formula & symmetry & functional & remark & result & observed \\
\hline
HfIn₂Zr₉ & P4/mmm & r2SCAN & - & volume 23 Å³ per atom & - \\
Ag2HgSnSeS3 & Cm & a search for surface states (r²SCAN+rVV10) & may differ on a face or cut of like energy; a learned potential puts a cut that couldn't be used 0.07 J/m² lower; a narrow gap among heavy atoms, without spin-orbit coupling & calculated reach of empty surface states into the gap 0.00 eV; calculated reach of filled surface states into the gap 0.00 eV; calculated part of the gap that surface states fill 0.00 eV & - \\
CuS₂Sc & P3m1 & HSE06 & - & calculated least direct gap 2.67 eV & smallest direct gap 2.3 eV (optical absorption) \\
Cu₂HgSe₂SiTe₂(113) surface & Fmm2 & r²SCAN+rVV10 & - & surface energy 0.5 J/m² & - \\